crystal, symmetry, system, method, remark, result, expt.
Nd3SrN, Pm-3m, -, r2SCAN, "doubtful: the run may have ended in a false, metastable or unconverged electronic or spin state", formation energy -0.15 eV/atom, -
ZrIr2Ga, I4/mmm, -, r2SCAN, -, theoretical band gap 0.00 eV, -
ordered Cd0.75Zn0.25Se, R3m, -, PBEsol, without LO-TO splitting, highest zone-center phonon frequency 221 cm-1, -
BaSrZn2SiAl, P3m1, -, vdW-DF2, -, volume 28.9 Å³/atom, -
HfAuAl, F-43m, -, r2SCAN, without LO-TO splitting, highest zone-center phonon frequency 261 cm-1, -
hcp Ga, -, -, HISS, -, theoretical band gap 0.00 eV, "Ga (phase not stated): band gap 0 eV (a metal, no gap)"
ZnYScSSe3, P1, on the lattice of ZnScInSSe3, r2SCAN, -, lowest optical phonon at the zone centre (negative if imaginary) 67.47 cm⁻¹; mean electronic relative permittivity 5.625; long-wavelength refractive index (mean over directions) 2.372, -
ordered Cs0.25Rb0.75Cl2, Cm, with the lattice vectors of CsRb3Br8, LDA, -, theoretical band gap 2.39 eV, -
BaPb3S4, Cmmm, -, r2SCAN, -, lattice constant a 8.615 Å; lattice constant b 12.17 Å; lattice constant c 4.310 Å; density 6.520 g/cm³; mean distance to the nearest neighbour 3.017 Å; shortest distance from Pb to its first shell of neighbours 2.988 Å, -
Ca2AuPd, P4/mmm, -, MACE-MPA-0 (machine-learned potential), -, shear modulus (Hill average) 22.81 GPa; Young's modulus (Hill average) 59.63 GPa; elastic constant C11 83.12 GPa; elastic constant C12 33.30 GPa; elastic constant C13 38.29 GPa; elastic constant C33 78.32 GPa, -
rutile MgF2, P4_2/mnm, "[001], [110] shear strain component = +1.5%", PBEsol, -, mean distance to the nearest neighbour 1.984 Å; shortest distance from F to its first shell of neighbours 1.984 Å; longest distance from F to its first shell of neighbours 2.005 Å, -
Hf2MoN3, Immm, -, HSE06, without LO-TO splitting, highest zone-center phonon frequency 592 cm-1, -
Ga4PAs2N, Amm2, -, r2SCAN, -, formation energy -0.29 eV/atom, -
Pt9CdIn2, P-3m1, -, PET-OMAD-S (machine-learned potential), -, formation energy -0.30 eV/atom, -
Al3N2Sb, I-4m2, -, r2SCAN, -, density of states within about 0.2 eV of the Fermi level 0.299 states/eV per atom, -
Cs2SbOF5, I4mm, -, HSE06, -, theoretical band gap 5.02 eV, -
TlSbF4, C2, on the lattice of TlAsF4, r2SCANh, -, theoretical band gap 4.84 eV, -
NiIr2, P-3m1, -, optB88-vdW, -, volume 13.6 Å³/atom, -
Heusler ZrRu2Sn, -, -0.5% equibiaxial strain in (001), MS-PBEl, -, volume 16.5 Å³/atom, -
BaCuIn, P-6m2, -, HSE06, -, formation energy -0.23 eV/atom, -
LaRu2Zn2C, P4/mmm, -, PBEsol, -, formation energy -0.29 eV/atom, -
SrSe4, Cmmm, -, LDA, -, density of states within about 0.2 eV of the Fermi level 0.519 states/eV per atom, -
zinc-blende HgSe, -, "ε_[111] = -0.5%, uniaxial", N12, -, volume 29.5 Å³/atom, unstrained HgSe (F-43m): volume 28.07 Å³/atom (diffraction)
CuRhO2, R-3m, on the lattice of CuGaO2, PBEsol, -, mean distance from the Rh site to its 6 nearest neighbours 2.008 Å, -